Task: estimate the r2SCAN+rVV10 result for lead(II) sulfide (PbS) (P4/ncc, #130).
Answer: volume 26.5 Å³/atom
In the lab, PbS (Fm-3m) shows a volume of 26.06 Å³/atom (250 K, diffraction).

Task: estimate the r²SCAN result for AgCuIn2Se4 (I-4, #82).
Answer: volume 26.2 Å³/atom

Q: What does r²SCAN give for SrPd3S4 (Pm-3n)?
A: The volume is 19.2 Å³/atom.

Task: estimate the r²SCAN result for Bi2Cu4O5 (C2).
Answer: volume 14.3 Å³/atom

Q: What does r²SCAN give for niobium digermanide (NbGe2) (I4/mmm, #139)?
A: The volume is 16.3 Å³/atom.

Q: What does r2SCAN+U+rVV10 give for Ca3CoHfO6 (C2/c)?
A: The volume is 12.8 Å³/atom.

Task: estimate the r²SCAN result for Ni6IrZn3Ga2 (Pmmm).
Answer: volume 11.8 Å³/atom

Task: estimate the r²SCAN result for Y3ScAl4O12 (Pm, #6).
Answer: volume 10.0 Å³/atom

Task: estimate the r²SCAN result for NaMn3O7 (R-3, #148).
Answer: volume 11.9 Å³/atom

Q: What does r²SCAN give for Pd4AgHg3 (P4/mmm, #123)?
A: The volume is 17.1 Å³/atom.

Q: What does r²SCAN give for KPb7Mo8O32 (P-4, #81)?
A: The volume is 14.9 Å³/atom.

Task: estimate the r2SCAN+rVV10 result for KY2Bi20Cu12O24Se10 (Pmm2).
Answer: volume 17.6 Å³/atom

Q: What does r2SCAN+rVV10 give for BaLaSn2Se (P4/nmm) (no spin)?
A: The volume is 32.2 Å³/atom.

Task: estimate the r²SCAN result for NaSrP (F-43m, #216).
Answer: volume 29.1 Å³/atom

Q: What does r2SCAN+rVV10 give for ZrSeS (P-31m, #162)?
A: The volume is 24.4 Å³/atom.

Q: What does HSE06 give for SrMn11SeS11 (Cm, #8)?
A: The volume is 18.6 Å³/atom.

Q: What does r2SCAN+rVV10 give for CsTi3Bi5 (P6/mmm, #191)?
A: The volume is 30.2 Å³/atom.

Q: What does r²SCAN give for MgTa2O4 (Pnnm, #58)?
A: The volume is 11.1 Å³/atom.

Q: What does r2SCAN+rVV10 give for Th4Ge3Bi (Pm-3m)?
A: The volume is 29.6 Å³/atom.

Q: What does r²SCAN give for TiTa2C2 (C2/c, #15)?
A: The volume is 12.7 Å³/atom.

Task: estimate the PBEsol result for magnesium fluoride (MgF2) (I4_1/amd, #141).
Answer: volume 12.2 Å³/atom
Measurements on MgF2 (P42/mnm) find a volume of 10.73 Å³/atom (diffraction).

Task: estimate the r²SCAN result for D03 Ta3W (Fm-3m, #225).
Answer: volume 17.4 Å³/atom

Task: estimate the r²SCAN result for Ta2Mo16H3Te24 (P-1, #2).
Answer: volume 24.8 Å³/atom

Task: estimate the r2SCAN+rVV10 result for Ca8Sb2Te5 (Cmcm, #63).
Answer: volume 33.2 Å³/atom